First-principles data

Task: estimate the TASK result for MnCu2SiS4 (space group Pmn21).
Answer: maximum local spin moment 4.429 μ_B
Experiment gives MnCu2SiS4 (Pmn21) an ordered moment of 4.1 μB (for Mn, give or take 0.1, at 2 K, by neutron diffraction, on a powder).

Q: What does DFT-r2SCAN give for Tl₂NiBr₅ (space group I4mm, #107)?
A: The maximum local spin moment is 0.919 μ_B.

Task: estimate the PET-MAD-S 1.6 (machine-learned potential) result for Hf₄AgZnN₂ (space group P-6m2, #187).
Answer: shear modulus (VRH average) 63.53 GPa, Hill Young's modulus E_H 165.2 GPa, C11 257.1 GPa, C12 78.08 GPa, C13 91.27 GPa and C33 206.2 GPa

Q: What does BEEF-vdW give for Ti₃Co₂Ga₃ (space group P-62m, #189)?
A: The density of states N(E) averaged over approximately E_F ± 0.2 eV is 0.551 states/eV per atom.